[LAK] Sn2PbBaO6 [P4/mmm], +3.6% shear strain between [100] and [001]: computed bandgap = 2.24 eV
[PW91] AuPtCs2O6 [Fm-3m], on the lattice of Cs2PtAuF6: computed bandgap = 0.00 eV
[DFT (PBE)] cubic AlLaO3, +0.5% biaxial strain in the (001) plane: computed bandgap = 3.46 eV; vs lab value: unstrained AlLaO3 (amorphous): band gap 5.6 eV
[HSE06@PBE] Y4S5O [Cm]: computed bandgap = 2.96 eV
[B3LYP] AlInSb2 [P-4m2], +2% biaxial strain in the (110) plane: computed bandgap = 1.35 eV
[DFT (PBE)] GaLaO3 [Imma], -0.75% biaxial strain in the (010) plane: computed bandgap = 3.63 eV; vs lab value: unstrained GaLaO3 (Pnma): band gap 4.4 eV
[DFT (LDA)] Zr3C2 [P63/mmc], at 2 GPa: computed bandgap = 0.00 eV
[HSE06@PBE] hexagonal GeSb4Te7 [P-3m1], -1% biaxial strain in the (0001) plane (remark: doubtful: the step to a band edge, which was taken from another method's bands, may not hold here): computed bandgap = 0.29 eV; vs lab value: GeSb4Te7 (amorphous): optical gap 0.5 eV (film, optical transmission)
[GW (G0W0 from PBE)] half-Heusler ZrNiSn [F-43m], +2% biaxial strain in the (001) plane, other dimensions held: computed bandgap = 0.91 eV; vs lab value: unstrained ZrNiSn (half-Heusler, F-43m): band gap 0.5 eV (single crystal, angle-resolved photoemission spectroscopy)
[DFT (LDA)] TaSi [Pnma]: computed bandgap = 0.00 eV
[HSE06@PBE] wurtzite GaN [P63mc], +3% biaxial strain in the (11-20) plane: computed bandgap = 2.60 eV; vs lab value: unstrained GaN (2H, P63mc): band gap 3.4 eV
[DFT (r2SCAN)] SnHf2Pb3O9 [Pm], on the lattice of Pb3Ti2SnO9: computed bandgap = 3.16 eV